Computed values

Formula, Space group, Functional, Remark, Result, experiment
MnKHO, Cc, r2SCAN+rVV10, -, largest local moment 3.43 μ_B; saturation magnetisation μ_0M_s 0.00 T; energy by which FM order is favored over the best competing order -184.3 meV per magnetic atom, -
Hg2Y, P6/mmm, r2SCAN, -, largest local moment 0.14 μ_B; saturation magnetisation μ_0M_s 0.04 T; absolute DOS spin polarization at E_F 31 %; energy by which FM order is favored over the best competing order 11 meV per magnetic atom, -
VTaC2, R-3m, r2SCAN, -, largest local moment 0.35 μ_B; absolute DOS spin polarization at E_F 0.0 %, -
OsNi2LiO6, Pmn21, r2SCAN, -, largest local moment 1.46 μ_B; saturation magnetisation μ_0M_s 0.12 T; absolute DOS spin polarization at E_F 98 %; energy by which FM order is favored over the best competing order -10.1 meV per magnetic atom, -
LaGdI5Br, P1, r2SCAN, the magnetic order is undecided, largest local moment 6.98 μ_B; saturation magnetisation μ_0M_s 0.21 T; energy by which FM order is favored over the best competing order 0.0 meV per magnetic atom, -
WMnO4, F-43m, r2SCAN+U, -, largest local moment 4.04 μ_B; saturation magnetisation μ_0M_s 0.00 T; energy by which FM order is favored over the best competing order -6.6 meV per magnetic atom, WMnO4 (P2/c): ordered moment = 4.42 μB (for Mn)
Pd2NiLi, I4/mmm, r2SCAN, -, largest local moment 1.03 μ_B; saturation magnetisation μ_0M_s 0.30 T; absolute DOS spin polarization at E_F 55 %; energy by which FM order is favored over the best competing order 42 meV per magnetic atom, -
SrCoTeO6, P312, r2SCAN, the magnetic order is undecided, largest local moment 0.77 μ_B; saturation magnetisation μ_0M_s 0.10 T; energy by which FM order is favored over the best competing order 0.0 meV per magnetic atom, -
PbFCl-type GdOBr, P4/nmm, PBE, -, largest local moment 6.78 μ_B; saturation magnetisation μ_0M_s 0.00 T; energy by which FM order is favored over the best competing order -7.3 meV per magnetic atom, -
Ni2CeGe2, I4/mmm, r2SCAN, -, largest local moment 0.80 μ_B; saturation magnetisation μ_0M_s 0.00 T; absolute DOS spin polarization at E_F 0.0 %; energy by which FM order is favored over the best competing order -8 meV per magnetic atom, -
MnNaF4, P21/c, r2SCAN, the magnetic order is undecided, largest local moment 3.23 μ_B; saturation magnetisation μ_0M_s 0.61 T; energy by which FM order is favored over the best competing order 0.0 meV per magnetic atom, "ordered moment = 3.52 μB (for Mn, 4 K, neutron powder diffraction)"
CrLi2Cl4, C2/c, r2SCAN+U, -, largest local moment 3.46 μ_B; saturation magnetisation μ_0M_s 0.00 T; energy by which FM order is favored over the best competing order -4 meV per magnetic atom, -